TcOCl2·2H2O in C2/m / r²SCAN+rVV10 / E_f -1.12 eV per atom
Y3Ag3Sn2Se8 in R-3m, rhombohedral / r²SCAN+rVV10 / density 6.17 g/cm^3 / decomposition energy (negative if stable) 45 meV/atom / cohesive energy E_c 4.34 eV per atom
wurtzite CdS / a fit to the RPA's screening (on r²SCAN's bands) / range-separation parameter 1.23 Å⁻¹
Cs4BaS3 in Pm, no spin / r²SCAN / density 3.79 g/cm^3 / cohesive energy E_c 3.15 eV per atom
BaPdP2 in Cmcm, orthorhombic / r²SCAN / magnetic moment 0.00 μB per atom
Na2Li3Fe5O10 in Pm, monoclinic / r²SCAN+U / E_f -1.85 eV per atom
NaScTi2O6 in Pmc21, orthorhombic / HSE / calculated direct band gap 4.52 eV
Cs2LuInBr6 in P21/c, monoclinic / GGA-PBE / density 4.16 g/cm^3 / decomposition energy (negative if stable) 0 meV/atom / cohesive energy E_c 3.27 eV per atom
LiCr2MoO6 in P1, triclinic / GGA-PBE / E_f -1.93 eV per atom
Tl3PO4 in Fm-3m, cubic / r²SCAN+rVV10 / magnetic moment 0.00 μB per atom
SrCaSi in Pnma / r²SCAN / volume per atom 30.3 Å³/atom [measured: volume 30.63 Å³/atom (diffraction)]
KMn2SbTe in I4mm, tetragonal / r²SCAN+rVV10 / max. atomic moment 4.16 μ_B / saturation magnetic polarisation J_s 0.00 T / ferromagnetic stabilization energy relative to the lowest competing magnetic order -353 meV per magnetic atom
KNaAg2(CO3)2 in P1, triclinic / r²SCAN / E_f -1.36 eV per atom
Bi3O2Cl2F3 in P-1, triclinic / r²SCAN+rVV10 / density 7.57 g/cm^3 / decomposition energy (negative if stable) 56 meV/atom / cohesive energy E_c 3.78 eV per atom
Pb2S4O6(SO4) in C2 / GGA-PBE / E_f -1.16 eV per atom
MgV8O9 in P-1, triclinic / r²SCAN / magnetic moment 0.00 μB per atom
Ni3Fe2Te2O12 in R3, rhombohedral / r²SCAN / volume per atom 10.5 Å³/atom
BeSO4 in P-43n, cubic / r²SCAN / E_f -1.97 eV per atom [measured: BeSO4 (α, I-4): formation enthalpy -288.05 kcal/mol (298 K)]
BiSe2 in C2/m, monoclinic / r²SCAN+rVV10 / volume per atom 27.8 Å³/atom
Th2Pd2Sn in P4/mbm, tetragonal / PBEsol, at 300 K with vibrations / mean atomic volume at T = 300 K from the PBEsol functional with lattice vibrations 23.42 Å³/atom
InCrBr3 in C2/c, monoclinic / r²SCAN+rVV10 / calculated direct band gap 1.02 eV
MgPtPb in Pnma, orthorhombic / r²SCAN / density 11.12 g/cm^3 / cohesive energy E_c 3.84 eV per atom / total DOS at the Fermi energy 0.236 per eV per atom
Mg3Nb4O13 in P-1, triclinic, without spin polarization / r²SCAN / density 4.06 g/cm^3 / cohesive energy E_c 6.25 eV per atom
AgCd in Fd-3m, cubic / r²SCAN / density 9.73 g/cm^3 / decomposition energy (negative if stable) 34 meV/atom / cohesive energy E_c 2.00 eV per atom / total DOS at the Fermi energy 0.24 per eV per atom
Na2AlSi3O8(OH) in P-1 / r²SCAN / volume per atom 12.4 Å³/atom [measured: volume 12.48 Å³/atom (diffraction)]
Tl2SnF6 in P-3m1 / HSE / calculated bandgap energy 5.78 eV
Rb2Ti2O5 in C2/m / GGA-PBE / density 3.73 g/cm^3 / decomposition energy (negative if stable) -22 meV/atom / cohesive energy E_c 5.75 eV per atom
RaSrTi2O6 in Cmc21, orthorhombic / r²SCAN / volume per atom 14.4 Å³/atom
Mn2B in P4/mmm, tetragonal / r²SCAN / E_f 0.02 eV per atom [measured: Mn2B (tetragonal, I4/mcm): formation enthalpy -91.6 kJ/mol (298 K)]
FeNi3Be4 in P4/mmm / r²SCAN / magnetic moment 0.28 μB per atom
KNiTe in P4/nmm, tetragonal / HSE / calculated bandgap energy 0.88 eV
CsSnBSe3 in P-1, triclinic / r²SCAN+rVV10 / magnetic moment 0.00 μB per atom